compound & symmetry & system & theory & remark & result & experiment \\
\hline
Al2LuLaO6 & I-42m, No. 121 & uniaxial [110] strain of -2% & GGA-PBEsol & - & orientationally averaged effective hole mass (harmonic average) 0.996 mₑ & - \\
ZnPb2N2 & I4/mmm, No. 139 & pressurized to 5 GPa & GGA-PBEsol & - & cell parameter a 3.756 angstrom; crystallographic density Dx 10.14 g/cm3; average nearest-neighbor distance 2.021 angstrom; ΔV/V0 -7.311 % & - \\
β-LiPb & Pm-3m & - & MACE-MPA-0 (machine-learned potential) & - & enthalpy of formation -0.27 eV/atom & formation enthalpy = -61.2 kJ/mol (β-brass type, 298 K) \\
PdIn & Pm-3m & - & GGA-PBEsol & - & N(E) within ~0.2 eV of EF 0.353 states/eV per atom; Fermi velocity averaged over the Fermi surface 10.31 10⁵ m/s & - \\
TiTaC & P3m1, No. 156 & - & GGA-PBEsol & - & N(E) within ~0.2 eV of EF 0.963 states/eV per atom; Fermi velocity averaged over the Fermi surface 2.718 10⁵ m/s; direction-averaged ωp 4.368 eV; Drude ħω_p (ab-plane component) 4.343 eV; ⟨ρλ⟩ (orientational average) 8.018 10⁻¹⁶ Ω m²; ρ0λ within the basal plane 8.055 10⁻¹⁶ Ω m² & - \\
Al2YSi2 & P-3m1, No. 164 & - & r2SCAN meta-GGA & - & cell volume per atom 20.0 Å³/atom & volume = 20.06 Å³/atom (diffraction) \\
AlGa2N3 & P3m1, No. 156 & ordered P3m1 structure with 17% unlike-atom pairs & PBE0@PBE & - & calculated minimum direct band gap 4.342 eV & AlGa2N3 (alloy, P63mc): band gap = 4.09 eV (film, photoluminescence peak) \\
AgYOTe & R3m, No. 160 & - & GGA-PBE & doubtful & N(E) within ~0.2 eV of EF 0.260 states/eV per atom & - \\
Zr2PbBaO6 & P4mm, No. 99 & - & MACE-MPA-0 (machine-learned potential) & without LO-TO splitting & highest Γ-point phonon frequency 723 cm⁻¹ & - \\
ScRbOSe & Pmm2, No. 25 & - & GGA-PBEsol & - & electron effective mass m* 0.42 mₑ & - \\
Cu3Pt & Pm-3m & - & EAM (force field) & without LO-TO splitting & highest Γ-point phonon frequency 272 cm⁻¹ & - \\
AlAuAsCl & R3m, No. 160 & - & GGA-PBE & - & electron effective mass m* 0.22 mₑ & - \\
ordered Hf0.125Ti0.875Si & Fmmm, No. 69 & under biaxial strain of +1% in the (100) plane & GGA-PBEsol & - & calculated band gap 0.00 eV & - \\
chromium diantimonide & Fdd2, No. 43 & under biaxial strain of +3% in the (010) plane & DFT-LDA & - & magnetic moment per atom 0.00 μ_B/atom & unstrained CrSb2 (I4/mcm): saturation moment per atom = 0.4 μB (saturation moment) \\
Sn3CuAu2 & C2/m, No. 12 & uniaxial [010] strain of -2% & MACE-MPA-0 (machine-learned potential) & - & E_strain 1.122 meV atom⁻¹; tension-positive uniaxial stress -0.780 GPa & - \\
MoCr4CAs4 & P3m1, No. 156 & - & PET-OMat-S (machine-learned potential) & without LO-TO splitting & highest Γ-point phonon frequency 500 cm⁻¹ & - \\
clinopyroxene magnesium metagermanate & C2/c, No. 15 & uniaxial [001] strain of +1.2% & GGA-PBEsol & doubtful & average nearest-neighbor distance 1.807 angstrom; shortest bond length from Ge to its first coordination sphere 1.715 angstrom & - \\
indium monotelluride & - & nanosheet, fixed InSe cell & r2SCAN meta-GGA & - & calculated minimum direct band gap 2.311 eV & - \\
CrZrNbN3 & I4mm, No. 107 & - & HSE06 hybrid DFT & - & maximum site-projected spin moment 2.724 μ_B & - \\
Cd3SeTe2 & P-3m1 & - & GGA-PBEsol & - & cell volume per atom 25.5 Å³/atom & - \\
Ga3As2Sb & P3m1, No. 156 & - & GGA-PBEsol & without LO-TO splitting & highest Γ-point phonon frequency 256 cm⁻¹ & - \\
VZrSi & P4/nmm, No. 129 & - & GGA-PBE & - & N(E) within ~0.2 eV of EF 0.499 states/eV per atom & - \\
Pb2Ni3PtSi2 & Pm, No. 6 & - & GGA-PBE & - & calculated band gap 0.00 eV & - \\
CoMo2 & Fm-3m, No. 225 & pressurized to 4.5 GPa & GGA-PBE & - & calculated band gap 0.00 eV & - \\